Computed values

## Sb₂Al₃PAs₄ (Imm2, No. 44)
r2SCAN results
volume: 26 Å³/atom

## CaSnCd₂O₄ (Aem2, No. 39)
r2SCAN results
electron effective mass: 1.52 m_e

## Mn₅Fe₂Co₃ (P4/mmm, No. 123)
PBEsol+DMFT results
largest lasting moment of a d shell in the paramagnet: 3.078 μB
largest instantaneous moment of a d shell: 3.349 μB

## Sr₂RhCdN (P4/mmm, No. 123), -1% strain applied along the [001] axis
HSE06 results
density of states within about 0.2 eV of the Fermi level: 0.254 states/eV per atom

## C₆H₇NO₃ (P2₁/m, No. 11)
rVV10 results
volume: 9 Å³/atom
experimental value: volume 9.54 Å³/atom (200 K, diffraction)

## Cs₂CdClI₃ (Immm, No. 71)
BEEF-vdW results
formation energy: -1.5 eV/atom

## Ca₂PtRhSi₂ (P2₁/m, No. 11), under biaxial strain of -1.5% in the (001) plane
PET-OMat-S (machine-learned potential) results
volume: 20 Å³/atom

## Nb2TaSiGe5 (C2), -1.2% biaxial strain in the (001) plane
r2SCAN results
energy relative to the unstrained cell: 5.283 meV/atom
mean in-plane stress, positive in tension: -4.583 GPa

## CsSn2Br5 (I4/mcm), +3% uniaxial strain along [110], other dimensions held
r2SCAN results
energy relative to the unstrained cell: 2.189 meV/atom
uniaxial stress, positive in tension: 0.675 GPa

## LaCrRh₆ (P4/mmm, No. 123)
MS0 results
volume: 15 Å³/atom

## Ta₄Co₃Ir₃Al₆ (Fmm2, No. 42), Fmm2-ordered, unlike-pair fraction 75%
PBEsol results
formation energy: -0.3 eV/atom

## BaAg₂SnSe₄ (P-42c, No. 112)
BLYP results
remark: doubtful: the cell's symmetry or starting geometry may have kept it from a lower structure
density of states within about 0.4 eV of the Fermi level: 0.367 states/eV per atom

## hexalithium uranate (Li₆UO₆) (R-3m, No. 166), +2% strain applied along the [1-100] axis
PBEsol+SOC results
calculated band gap: 1.8 eV

## Hf₂TiPd₄P₄ (Pm, No. 6), -2.25% [001] uniaxial strain, lateral dimensions fixed
r2SCAN results
calculated band gap: 0.0 eV

## Ti₂GaC MAX phase
LDA results
density of states within about 0.2 eV of the Fermi level: 0.355 states/eV per atom

## Cu₉In₂Ge (P4/mmm, No. 123), (110) biaxial strain, ε_∥ = +2%, ε_⊥ = 0
HSE06 results
calculated band gap: 0.0 eV

## Sr₂Ag₂PSb (P-6m2, No. 187), at 1 GPa
HSE12 results
volume: 26 Å³/atom

## Ru₄NiAl₅ (C2/m, No. 12), +3% strain applied along the [010] axis
HSE06 results
volume: 13 Å³/atom

## Ge₃Si₂C (P3m1, No. 156), -3% strain applied along the [0001] axis
r2SCAN results
density of states within about 0.4 eV of the Fermi level: 0.099 states/eV per atom
energy relative to the unstrained cell: 12.82 meV/atom
uniaxial stress, positive in tension: -7.607 GPa

## Pb3O4 (Pbam), at 9 GPa
PBEsol results
hole mass (harmonic mean over directions): 0.250 m_e

## CuAlSTe (P1, No. 1)
PBEsol results
remark: doubtful: it relaxed to a cell whose proportions differ from the given one's by over 8%
volume: 22 Å³/atom

## Zr3TiSb4 (P-6m2), P-6m2 order with 0% unlike pairs
PBEsol results
calculated band gap: 0.0 eV

## Ca₄TeSF₄ (Cmmm, No. 65), -1.2% strain applied along the [010] axis
B3PW91 results
onset of strong absorption (10 per μm): 4.442 eV
reflectance at 589 nm: 11.82 %
refractive index at 589 nm: 2.048
extinction coefficient at 589 nm: 0.000
refractive index at 193 nm: 2.667
extinction coefficient at 193 nm: 1.248

## Au8Ag (I4/mmm)
SCAN+rVV10 results
density of states within about 0.2 eV of the Fermi level: 0.245 states/eV per atom

## BaCu₂P₂ (I4/mmm, No. 139), under biaxial strain of +1.2% in the (100) plane
PBEsol results
density of states within about 0.2 eV of the Fermi level: 0.483 states/eV per atom
energy relative to the unstrained cell: 2.366 meV/atom
mean in-plane stress, positive in tension: 1.775 GPa

## MoCu (Pmma, No. 51)
PBEsol results
density of states within about 0.2 eV of the Fermi level: 0.738 states/eV per atom
mean Fermi velocity: 3.775 10⁵ m/s

## NbMnNiAl (F-43m, No. 216)
PBEsol results
lowest optical phonon at the zone centre (negative if imaginary): 218.3 cm⁻¹

## ZnSc₂SnO₆ (R3, No. 146)
SevenNet-l3i5 (machine-learned potential) results
shear modulus (Hill average): 59.16 GPa
Young's modulus (Hill average): 156.2 GPa
elastic constant C11: 256.4 GPa
elastic constant C12: 128.1 GPa
elastic constant C13: 88.94 GPa
elastic constant C33: 200.8 GPa

## AuCu₅P (P4/mmm, No. 123)
r2SCAN results
calculated band gap: 0.0 eV

## HfPtCuIn (F-43m)
MS2 results
remark: doubtful: it includes the strain energy of another functional's geometry
formation energy: -0.6 eV/atom

## MgIn₂SnAs₄ (P1, No. 1)
PBEsol results
energy relative to the I-42m order: 5.812 meV/atom

## TaGeW₂Si₂ (Amm2, No. 38)
WC results
density of states within about 0.2 eV of the Fermi level: 0.574 states/eV per atom